DFT results

| formula | space group | system | method | remark | result | measured |
|---|---|---|---|---|---|---|
| Y2Ga3AlN6 | P3m1, trigonal | - | PBEsol | - | V/N 10.9 Å³ per atom | - |
| TaNbCN | R3m, rhombohedral | - | r²SCAN | doubtful: it includes the strain energy of another functional's geometry | formation energy per atom -0.95 eV/atom | - |
| PdNi2 | Immm, orthorhombic | +1.5% uniaxial strain along [001], other dimensions held | MEAM (force field) | - | elastic strain energy 2.393 meV/atom; uniaxial stress (tension positive) 4.002 GPa | - |
| BaPtSi3 | I4mm, tetragonal | -1.5% uniaxial strain along [001] | r²SCAN | - | V/N 19.6 Å³ per atom | - |
| NbW2MoS8 | Pmm2, orthorhombic | - | PBE+D3(BJ) | without LO-TO splitting | highest-frequency Γ mode without LO–TO splitting 441 cm-1 | - |
| ZrSnSe4 | - | 2D slab, +2.4% uniaxial strain in its plane, at right angles to a shortest lattice vector | SevenNet-0 (machine-learned potential) | - | elastic strain energy 2.207 meV/atom; σ_2D (uniaxial, tensile positive) 0.696 N/m | - |
| Cd2Ta2O7 | Fd-3m | +3% uniaxial strain along [110] | PBEsol | - | calculated smallest valence-to-conduction band gap at the same k-point 2.251 eV | - |
| La4S5O | Cm, monoclinic | - | MACE-MPA-0+D3(BJ) (machine-learned potential) | - | formation energy per atom -2.52 eV/atom | - |
| GeAs2S2Te2 | Imm2, orthorhombic | at 4 GPa | r²SCAN | - | largest Ge–ligand distance in the first coordination shell 2.225 Å; ΔV/V -7.984 % | - |
| KHgI3 | Pm-3m | - | MACE-MPA-0 (machine-learned potential) | - | V/N 43.9 Å³ per atom | KHgI3 (Pna21): volume 46.80 Å³/atom (diffraction) |
| WPBr | P-6m2, hexagonal | on the lattice of WPI | vdW-DF-cx | - | calculated E_g 0.00 eV | - |
| SiGe | R-3m, rhombohedral | - | PBEsol | - | calculated smallest valence-to-conduction band gap at the same k-point 0.931 eV | - |
| Pb2AlNbO6 | P4/mmm, tetragonal | - | PW91 | - | harmonic average of the effective mass of holes over crystal directions 0.454 mₑ | - |
| Co2P2S3Se3 | R3, rhombohedral | - | r2SCAN+rVV10 | - | electronic DOS in a window of about ±0.2 eV centered on the Fermi energy 0.168 states/eV per atom | - |
| ZrTi3Si4 | Pm | - | PET-OMAD-S (machine-learned potential) | - | minimum optical phonon frequency ω_min at the Γ point (imaginary modes negative) 161.1 cm-1 | - |
| Ta2Nb5C7 | C2/m | C2/m order with 33% unlike pairs | PBEsol | - | lattice parameter a 10.43 Å; length of lattice vector b 3.140 Å; lattice parameter c 9.442 Å; crystal density 9.825 g cm⁻³; average nearest-neighbor distance 2.215 Å; angle β between the conventional lattice vectors a and c 95.67 ° | - |
| Ti3C2Ge | P63/mmc | +0.75% biaxial strain in the (0001) plane | PBEsol | - | calculated E_g 0.00 eV | unstrained Ti3C2Ge (MAX phase, P63/mmc): band gap 0 eV (a metal, no gap) |
| AsTe | Fm-3m, cubic | +1.6% uniaxial strain along [111] | PBE | - | calculated E_g 0.00 eV | - |
| RbCl | Fm-3m, cubic | on the lattice of KCl | PBE+D3(BJ) | - | average ε_∞ 2.525; orientationally averaged refractive index in the long-wavelength limit 1.589; birefringence Δn (n_e − n_o) 0.000 | unstrained RbCl (Fm-3m): refractive index 1.549 (at 300 nm); unstrained RbCl (rock-salt, Fm-3m): electronic permittivity 2.19 (square of optical refractive index) |
| cubic GeTe | - | - | PBEsol | - | V/N 25.6 Å³ per atom | volume 27.27 Å³/atom (diffraction) |
| cubic GaN | - | - | PBE | - | V/N 11.8 Å³ per atom | GaN (P63mc): volume 11.52 Å³/atom (diffraction) |
| YInGaN3 | C2/m, monoclinic | on the lattice of YInAlN3 | PBE | - | harmonic average of the effective mass of holes over crystal directions 0.645 mₑ | - |
| rock-salt LaSb | Fm-3m | - | PBE | doubtful | electronic DOS in a window of about ±0.2 eV centered on the Fermi energy 0.134 states/eV per atom | - |
| Cr3Si-type V3Ge | - | - | r²SCAN | - | V/N 13.3 Å³ per atom | volume 13.55 Å³/atom (diffraction) |
| RbAu3Se2 | P-3m1, trigonal | +2.4% biaxial strain in the (0001) plane | revPBE | - | V/N 33.7 Å³ per atom | unstrained RbAu3Se2 (P-3m1): volume 28.17 Å³/atom (diffraction) |
| ScInO3 | R3c, rhombohedral | at 12 GPa | r²SCAN | - | calculated smallest valence-to-conduction band gap at the same k-point 3.867 eV | - |
| AgSb2AlTe5 | P3m1, trigonal | - | r2SCAN+rVV10 | - | formation energy per atom -0.18 eV/atom | - |
| LiNbO3 | C2/m, monoclinic | - | PET-OMat-S+D3(BJ) (machine-learned potential) | - | V/N 12.0 Å³ per atom | LiNbO3 (R3c): volume 10.62 Å³/atom (293 K, diffraction) |
| In3GaSe3S | - | 2D slab, -1.5% biaxial strain in its plane | PET-OMAD-S (machine-learned potential) | without LO-TO splitting | highest-frequency Γ mode without LO–TO splitting 301 cm-1 | - |
| HfTaNbZrO8 | Cmm2, orthorhombic | - | PET-OMat-S (machine-learned potential) | without LO-TO splitting | highest-frequency Γ mode without LO–TO splitting 664 cm-1 | - |
| zeta′-Au5Sn | - | - | PET-OMAD-S (machine-learned potential) | - | V/N 17.8 Å³ per atom | volume 17.88 Å³/atom (diffraction) |
| Cs2TaNbO6 | P4/mmm, tetragonal | - | LDA | - | V/N 13.4 Å³ per atom | - |